Computed values

formula; symmetry; case; measured; method; result
Ca3Mg2Li2P4; P-3m1; -; -; DFT-r2SCAN; computed Eg^dir 2.474 eV
C2H7NS; Cc, monoclinic; 3 GPa; -; HSE06+D3; "computed Eg^dir 5.283 eV; direction-averaged hole mass mh (harmonic mean) 1.089 m0"
ZrTeBrI; R3m, rhombohedral; -; -; HISS; "computed Eg^dir 1.461 eV; direction-averaged hole mass mh (harmonic mean) 0.681 m0"
AlNa2H5; P4/mmm, tetragonal; -; -; DFT-HSE06; "computed Eg^dir 3.273 eV; direction-averaged hole mass mh (harmonic mean) 0.895 m0"
ordered Mg0.5Zn0.5GaAlO4; Imm2, orthorhombic; under biaxial strain of -1.5% in the (001) plane, other dimensions fixed; -; evGW0@r2SCAN; "computed Eg^dir 6.735 eV; optical transition energy (median) 14.93 eV"
ZrIn2Cl6; P-31m, trigonal; 3 GPa; -; HSEsol; computed Eg^dir 2.287 eV
ZrSe2; R-3m; on the lattice of SnSe2; unstrained ZrSe2 (P-3m1): smallest direct gap = 1.61 eV; rev-vdW-DF2; computed Eg^dir 0.987 eV
Bi2CuNaO2S2; P-4m2, tetragonal; -; -; HSE06+D3(BJ); computed Eg^dir 1.880 eV
SnCdTlKSe4; I222, orthorhombic; -; -; sX-LDA; computed Eg^dir 2.422 eV
PtSnS4; Imma, orthorhombic; -; -; HSE12s; computed Eg^dir 1.990 eV
LuOH; F-43m; -; -; PBEsol+D3(BJ); computed Eg^dir 3.920 eV
CrAgKO4; I-4, tetragonal; -; -; DFT-PBEsol; computed Eg^dir 1.800 eV
ordered NbReS3.5Te0.5; Pm, monoclinic; -; -; HISS; computed Eg^dir 1.597 eV
BiCuRb2Cs3Sb; R3m, rhombohedral; 2 GPa; -; PBE0; computed Eg^dir 2.685 eV
CsSiH; P21/m, monoclinic; -; -; HSE03; computed Eg^dir 1.433 eV
Hf3Pb2CaO9; Cmmm, orthorhombic; 4.5 GPa; -; mBEEF; computed Eg^dir 3.662 eV
C10H22; P-1; -; -; HSE06+D3; computed Eg^dir 8.171 eV
SnPb3Te4; Cmmm, orthorhombic; -; -; SCAN; computed Eg^dir 0.465 eV
In2TaPO8; Cmmm; at 6 GPa; -; DD-r2SCANH; computed Eg^dir 3.825 eV
C12H8AgN5O3; C2, monoclinic; -; -; HSE06+D3; computed Eg^dir 3.349 eV
C6H15N3O7; P21; at 1 GPa; -; BEEF-vdW; computed Eg^dir 3.651 eV
BNH5Br; Cmc21, orthorhombic; -; -; DFT (LDA); computed Eg^dir 4.958 eV
C5H3Cl2HgI2As; C2/c; -; -; DFT (LDA); computed Eg^dir 1.639 eV
ordered ZrAuAl0.25Ga0.75; P-43m, cubic; -; -; r2SCANh; "computed Eg^dir 1.211 eV; optical transition energy (median) 3.171 eV"